DFT results

r²SCAN run on Nb3Co2Ga3 in P-62m (remark: without LO-TO splitting) finished: highest-frequency Γ mode without LO–TO splitting = 240 cm⁻¹
GGA-PBEsol run on NiPt in R-3m (remark: without LO-TO splitting) finished: highest-frequency Γ mode without LO–TO splitting = 282 cm⁻¹
r2SCAN+D3(BJ) run on 1T-PtSe2 in P-3m1, +1% uniaxial strain along [11-20] finished: a = 3.733 Å, c lattice constant = 5.178 Å, calculated density = 9.326 g/cm^3, mean nearest-neighbour distance = 2.512 Å, shortest Pt–X distance (X in the first shell) = 2.512 Å, longest Pt–neighbour distance in the first coordination sphere = 2.519 Å [measured: unstrained PtSe2 (P-3m1): density 9.53 g/cm³; unstrained PtSe2 (trigonal, C6, P-3m1): a = 3.724, c = 5.062 Å]
PET-OMat-S (machine-learned potential) run on RbKCaSnO4 in P2/m, -1.5% (001) biaxial strain finished: V/N = 15.6 Å^3/atom
HSE06 run on YZnNiGe2 in I-4m2 finished: V/N = 16.8 Å^3/atom
r2SCAN+rVV10 run on Hf2ZnNi3Al2 in P-4m2 finished: theoretical Eg = 0.00 eV
r²SCAN run on ZrTiPd in P4/nmm, -0.8% (001) biaxial strain (remark: without LO-TO splitting) finished: highest-frequency Γ mode without LO–TO splitting = 296 cm⁻¹
r²SCAN run on Ni7Ag in Fm-3m, on the lattice of Pd7Ag finished: magnetic moment per atom = 0.68 μB per atom
r2SCAN+D3(BJ)-ATM+SOC run on ordered FrCs1.5Rb0.5H3 in Cm finished: theoretical direct band gap = 2.530 eV
GGA-PBEsol run on RbBa2TaO5 in Immm (remark: doubtful) finished: average electron effective mass = 1.61 m_e
PET-MAD-S 1.6 (machine-learned potential) run on Zn6Te5O in P31m finished: aggregate shear-wave velocity VS = 2.122 km/s, θD from the mean sound velocity = 241.8 K
HSE06 run on ordered Cu2ZrSe1.5S1.5 in Cm, -1.5% (001) biaxial strain finished: theoretical direct band gap = 1.324 eV
r²SCAN run on ordered In0.5Ga0.5BN2 in I-42m finished: a = 4.088 Å, c lattice constant = 8.834 Å, calculated density = 5.899 g/cm^3, mean nearest-neighbour distance = 1.750 Å, shortest In–X distance (X in the first shell) = 2.066 Å, longest In–neighbour distance in the first coordination sphere = 2.066 Å
revTPSS run on SnB2TiSe6 in R-3 finished: ΔHf = -0.36 eV atom⁻¹
GGA-PBEsol run on Nb2RhSi2 in P4/mbm finished: elastic modulus C33 = 256.9 GPa, elastic modulus C44 = 138.4 GPa, Voigt-Reuss-Hill Poisson ratio ν_VRH = 0.296, speed of sound (longitudinal, polycrystalline) = 6.771 km/s, aggregate shear-wave velocity VS = 3.644 km/s, θD from the mean sound velocity = 494.2 K
SevenNet-l3i5 (machine-learned potential) run on VFeIrNi in P-1 finished: V/N = 12.3 Å^3/atom
G0W0+BSE run on CaV2O6 (calcium metavanadate) in C2/m finished: lowest direct exciton binding energy = 1.800 eV, EX (lowest bright state) = 3.270 eV, refractive index n at 589 nm with electron-hole interaction = 2.036
LDA run on ordered W0.5Mo0.5Pt in I4/mmm finished: mean density of states in a window of roughly ±0.2 eV centred on EF = 0.759 states/eV per atom, mean carrier speed at the Fermi energy = 4.031 10⁵ m/s
r2SCAN0 run on ordered RbNaSe0.5Te0.5 in P4mm, lattice parameters set to Cs2Na2SeTe values finished: theoretical direct band gap = 3.494 eV
RPA@r2SCAN run on NiB (nickel monoboride) in Pnma finished: ΔHf = -0.15 eV atom⁻¹ [measured: NiB (Cmcm): formation enthalpy -46 kJ/mol (quoted from thermochemical reference data)]
PET-MAD-S 1.6 (machine-learned potential) run on Ir7Cd in Fm-3m finished: speed of sound (longitudinal, polycrystalline) = 4.742 km/s, aggregate shear-wave velocity VS = 2.664 km/s, θD from the mean sound velocity = 360.6 K
r²SCAN run on Cu2SiO4 in I-42d, +0.8% (001) biaxial strain finished: mean density of states in a window of roughly ±0.4 eV centred on EF = 0.406 states/eV per atom, near-EF spin polarization = -79.24 %, max. atomic spin moment ms = 0.703 Bohr magnetons, strain-induced change in total energy = 0.405 meV atom⁻¹, avg. in-plane stress (+ = tension) = 0.577 GPa
GGA-PBEsol run on Tl2VF6 in Fm-3m, +1.6% [111] uniaxial strain, lateral dimensions fixed finished: magnetic moment per atom = 0.11 μB per atom
HSE06 run on Pb2SSe2Te in P3m1 finished: theoretical Eg = 0.00 eV